Within DFT (LDA), La2RuTiO6 (Fm-3m) (at 15 GPa) is found to have a lattice parameter a of 7.610 Å, a crystal density of 7.879 g/cc, an average nearest-neighbor distance of 2.040 Å, a shortest Ti–neighbor distance in the first coordination shell of 1.870 Å, a maximum distance from Ti to its first-shell neighbors of 1.870 Å and a relative change in volume ΔV/V_0 of -5.601 %.

Within PET-MAD-S 1.6 (machine-learned potential), Hg2AsI (P3m1) is found to have a wavenumber of the lowest-lying optical phonon at the Brillouin zone centre (negative if imaginary) of 16.15 cm⁻¹.

HfSnSi₂O₈ (Immm, No. 71) was studied in HSE03, where its theoretical VBM–CBM gap equals 4.20 eV.

Within PET-MAD-S 1.6 (machine-learned potential), wurtzite MgTe (P63mc) is found to have an average volume per atom of 33.8 Å3/atom. Experiment gives it a volume of 33.00 Å³/atom (diffraction).

ZnO (P4₂/mnm, No. 136) (pressurized to 4.5 GPa) was studied in DFT (LDA), where its wavenumber of the lowest-lying optical phonon at the Brillouin zone centre (negative if imaginary) equals -25.53 cm⁻¹.

Al₃P₂As (I4̄m2, No. 119) was studied in HSE06@PBE, where its theoretical direct band gap equals 2.571 eV.

AlBNAs (P-6m2) (+2% uniaxial strain along [11-20], other dimensions held) was studied in PET-OMat-S+D3(BJ) (machine-learned potential), where its strain energy equals 7.061 meV/atom and its σ (uniaxial, tension positive) equals 7.450 GPa.

Within PET-OMat-S (machine-learned potential), YBi₂Pb (P4/mmm, No. 123) is found to have an average volume per atom of 30.4 Å3/atom.

A 2D sheet of InSbSTe₂ (lattice parameters set to BiSbSTe₂ values) was studied in DFT-PBEsol (remark: doubtful), where its E_vac − E_VBM equals 5.81 eV.

Within LAK, Cd2HgZnTe4 (P3m1) (P3m1 order with 30% unlike pairs) is found to have a theoretical VBM–CBM gap of 0.69 eV.

tetragonal PbTiO3 (P4mm) (+2% biaxial strain in the (001) plane, other dimensions held) was studied in DFT-PBEsol, where its wavenumber of the lowest-lying optical phonon at the Brillouin zone centre (negative if imaginary) equals 79.13 cm⁻¹, its average ε_∞ equals 7.018, its n_avg (long-wavelength limit, mean over directions) equals 2.649 and its birefringence (n_e − n_o) equals -0.099. Measurements on unstrained PbTiO3 (P4mm) find an electronic permittivity of 7 (300 K) and a refractive index of 2.668 (ceramic, at 633 nm).

Zn₄Ga₂O₇ (P6₃/mmc, No. 194) was studied in SevenNet-l3i5 (machine-learned potential), where its enthalpy of formation equals -1.57 eV atom⁻¹.